First-principles data

| Crystal | Symmetry | Functional | Result | expt. |
|---|---|---|---|---|
| InTiPSe5 | C2/m | r2SCAN+rVV10 | mean Bader charge (In) 0.68 e; mean Bader charge (Ti) 1.71 e; mean Bader charge (P) 0.51 e; mean Bader charge (Se) -0.58 e | - |
| Ca4NiGa3 | Pmm2 | r²SCAN | mean Bader charge (Ca) 1.32 e; mean Bader charge (Ni) -1.35 e; mean Bader charge (Ga) -1.31 e | - |
| Ce3Pd3Bi4 | I-43d | r2SCAN+rVV10 | mean Bader charge (Ce) 1.50 e; mean Bader charge (Pd) -0.88 e; mean Bader charge (Bi) -0.47 e | - |
| MgTi2O2(PO4)2 | P21/c | r²SCAN | electron density of states mass 5.7 m_e; effective density of conduction states at 300 K 3.4e+20 per cm³; distance to the next conduction band 0.00 eV; hole mass 3.6 m_e; hole density of states mass 6.1 m_e; effective density of valence states at 300 K 3.8e+20 per cm³ | - |
| Rh6PdPt2 | P42/mnm | r²SCAN | nearest neighbours (Rh–Rh) 2.64 Å; nearest neighbours (Rh–Pt) 2.68 Å; nearest neighbours (Pd–Pt) 2.73 Å | - |
| Zn(H2PO2)2·H2O | P2_1/c | r²SCAN | volume 10.3 Å³ per atom | volume 10.27 Å³/atom (diffraction) |
| CuSe2 | Pa-3 | HSE06 | calculated band gap 0.00 eV | band gap 0 eV (a metal, no gap) |
| HfTiCSb | P-3m1 | r²SCAN | quadrupole coupling size (Ti) 8.33 MHz; highest NQR line (Ti) 1.79 MHz; field gradient Vzz (Sb) -21.0 ×10²¹ V/m²; field gradient's asymmetry (Sb) 0.00; quadrupole coupling size (Sb) 276 MHz; highest NQR line (Sb) 82.7 MHz | - |
| Na4BaP2 | R-3m | r2SCAN+rVV10 | formation energy -0.67 eV per atom | - |
| RbFeNbSe3 | P2_1/m | r²SCAN | distance to the next valence band of its spin 0.23 eV | - |
| C12H14N4O6 | P-1 | r2SCAN+rVV10 | energy above hull 200 meV/atom; cohesive energy 4.89 eV/atom; density 1.57 g/cm³ | - |
| SrPd3Si | Imma | r²SCAN | states at the Fermi level 0.40 per eV per atom | - |
| Y12Ni5Al | Immm | r²SCAN | resistivity times mean free path along worst axis 34.9 ×10⁻¹⁶ Ω m² | - |
| CaFeBN | P4/nmm | r²SCAN | calculated band gap 0.00 eV | - |
| Zn2AlO2N | Cmc2_1 | r²SCAN | field gradient Vzz (Zn) -5.98 ×10²¹ V/m²; field gradient's asymmetry (Zn) 0.30; quadrupole coupling size (Zn) 17.6 MHz; highest NQR line (Zn) 5.20 MHz; field gradient Vzz (Al) -2.05 ×10²¹ V/m²; field gradient's asymmetry (Al) 0.73 | - |
| Ba2ZnSbS5 | Cmc2_1 | r2SCAN+rVV10 | states at Fermi level with spin-orbit coupling 0.31 per eV per atom | - |
| Sr2Ir3ZnGe4 | P-4m2 | r²SCAN | reflectance (450 nm) 48 %; reflectance (550 nm) 50 %; reflectance (633 nm) 60 %; reflectance (650 nm) 63 % | - |
| K2WF6 | P4_2/mnm | r2SCAN+U | nearest neighbours (W–F) 1.96 Å; nearest neighbours (K–F) 2.59 Å | - |
| BaZnSn | P4/nmm | r²SCAN | formation energy -0.60 eV per atom | - |
| C4H4CoN2O10V4 | P2_1/m | r2SCAN+rVV10 shifted to the HSE06 gap | onset of direct absorption at 10 per μm 1.67 eV; efficiency of an ideal solar cell 0.5 μm thick by direct absorption 29.0 % | - |
| Ba2CaV2O8 | R-3m | r²SCAN | gap slope with pressure 17.8 meV/GPa; calculated gap slope with log volume -1.45 eV; calculated least direct gap slope with log volume -1.55 eV; hydrostatic bulk modulus 81.8 GPa | - |
| LaPt2As2 | I4/mmm | r²SCAN | reflectance (450 nm) 46 %; reflectance (550 nm) 43 %; reflectance (633 nm) 49 %; reflectance (650 nm) 51 % | - |
| Mg3InGa3 | C2/m | r²SCAN | permittivity at 633 nm (ε1) -14; permittivity at 633 nm (ε2) 39 | - |
| Mg4Ir2InSn | P-6m2 | r²SCAN | bulk modulus 99 GPa | - |